DFT-PBE predicts that Ca2Y2CP2 (space group P-6m2, No. 187) (remark: doubtful) has a D(E) averaged from about 0.2 eV below to about 0.2 eV above E_F of 0.119 states/eV per atom. SCAN gives Ti2WMoSi4 (space group Pm, No. 6) (+3% biaxial strain in the (001) plane, other dimensions held) a D(E) averaged from about 0.2 eV below to about 0.2 eV above E_F of 0.409 states/eV per atom. DFT (r2SCAN) gives hexagonal epsilon-NbN (started as P63/mmc (form 1)) a D(E) averaged from about 0.2 eV below to about 0.2 eV above E_F of 0.573 states/eV per atom. MACE-MPA-0 (machine-learned potential) predicts that WMo3N4 (space group P-6m2, No. 187) (+3% biaxial strain in the (0001) plane) has a strain energy of 41.08 meV atom⁻¹ and an average in-plane normal stress (+ tensile, − compressive) of 20.18 GPa. DFT (r2SCAN) predicts that Pb2BiTaO6 (space group P4/mmm, No. 123) (remark: doubtful: it includes the strain energy of another functional's geometry) has a formation enthalpy of -1.67 eV per atom. DFT-PBE predicts that Sc3BBi (space group Pm-3m, No. 221) has a D(E) averaged from about 0.2 eV below to about 0.2 eV above E_F of 0.561 states/eV per atom. As measured, BaCu2Se2 (I4/mmm) has a volume of 21.52 Å³/atom (diffraction). PET-OMat-S (machine-learned potential) predicts that BaCu2Se2 (space group I4/mmm, No. 139) has an atomic volume of 21.9 Å³ per atom. LAK predicts that PtNi3 (space group P2/m) has a calculated band-gap energy of 0.00 eV. HSE06@PBE predicts that InAl3N4 (space group P3m1) (-3.6% uniaxial strain along [0001], other dimensions held) has a calculated lowest direct bandgap of 2.902 eV. DFT-PBE predicts that BaCaSn2O6 (space group P4/mmm) has a m_e* of 0.18 mₑ. PBEsol+D3(BJ) predicts that w-InN (+3% uniaxial strain along [0001]) has a lowest zone-center optical phonon frequency (negative if imaginary) of 81.43 cm-1. DFT-PBE gives Ta3Nb2Ru5 (space group P2/m, No. 10) (+2.25% shear strain between [001] and [010]) a D(E) averaged from about 0.2 eV below to about 0.2 eV above E_F of 0.610 states/eV per atom, a strain energy of 2.520 meV atom⁻¹ and a shearing stress of 2.244 GPa. SCAN predicts that MnPtAgPb (space group P-43m, No. 215) has a D(E) averaged from about 0.4 eV below to about 0.4 eV above E_F of 0.355 states/eV per atom, a DOS spin polarization near E_F of -21.03 % and a largest local spin magnetic moment μ_spin of 4.213 Bohr magnetons. DFT-PBE gives Cu2InAlO4 (space group P2/m, No. 10) a m_e* of 0.55 mₑ. rSCAN gives Pb2ZrSnO6 (space group P4mm) a formation enthalpy of -2.24 eV per atom. r2SCAN+rVV10 predicts that TiScO3 (space group R3c, No. 161) has a calculated band-gap energy of 0.00 eV. DFT-PBE gives AgSe3 (space group P4/mmm, No. 123) a D(E) averaged from about 0.2 eV below to about 0.2 eV above E_F of 0.435 states/eV per atom and a mean magnitude of the group velocity on the Fermi surface of 10.75 10⁵ m/s. HSE06@PBE predicts that Pb3Cd2Se5 (space group C2/m, No. 12) (-2% biaxial strain in the (001) plane) has a calculated lowest direct bandgap of 1.353 eV. Experiment gives BiO2 (C2/c) at ambient pressure a band gap of 2.0 eV (powder). DFT (r2SCAN) gives BiO2 (space group P42/mnm, No. 136) (at 2 GPa) a calculated band-gap energy of 0.00 eV. DFT-PBE predicts that Ti2AgCu (space group P4mm, No. 99) has an atomic volume of 15.9 Å³ per atom. DFT-PBE gives Na2YAuCl6 (space group Fm-3m, No. 225) (at 2 GPa) a calculated band-gap energy of 1.82 eV. PET-OMAD-S (machine-learned potential) gives SbGa2PAs2 (space group Cm, No. 8) a lowest zone-center optical phonon frequency (negative if imaginary) of 41.10 cm-1. Experimentally, Fe (Im-3m) has a volume of 11.64 Å³/atom (10 K, diffraction). DFT-PBE predicts that Fe (space group Fm-3m, No. 225) (remark: doubtful) has an atomic volume of 10.2 Å³ per atom. PBEsol+D3(BJ) predicts that Al2SeS (space group R3m, No. 160) (remark: without LO-TO splitting) has a highest-frequency Γ mode without LO–TO splitting of 489 cm-1. DFT (r2SCAN) gives TiNbN2 (space group P-6m2) (remark: doubtful: it includes the strain energy of another functional's geometry) a formation enthalpy of -1.51 eV per atom. WC+SOC gives a freestanding sheet of ZrSnSe4 a D(E) averaged from about 0.2 eV below to about 0.2 eV above E_F of 0.203 states/eV per atom. MACE-MPA-0 (machine-learned potential) predicts that Ru2Co2PtSi10 (space group R3m, No. 160) has a formation enthalpy of -0.39 eV per atom. revPBE predicts that CrGa2O4 (space group Fd-3m, No. 227) (remark: not the ground state) has a largest local spin magnetic moment μ_spin of 3.543 Bohr magnetons. DFT-PBEsol predicts that HfZrGe2O8 (space group I-4, No. 82) (-0.8% biaxial strain in the (001) plane) has a m_e* of 0.76 mₑ. DFT-PBE gives PTaC2 (space group P3m1, No. 156) a calculated band-gap energy of 0.00 eV. PET-OMat-S (machine-learned potential) gives CdHgS2 (space group P3m1, No. 156) (-1% uniaxial strain along [11-20]) an atomic volume of 26.5 Å³ per atom. DFT-PBE predicts that GaInPSb (space group R3m, No. 160) has a lowest zone-center optical phonon frequency (negative if imaginary) of 49.68 cm-1.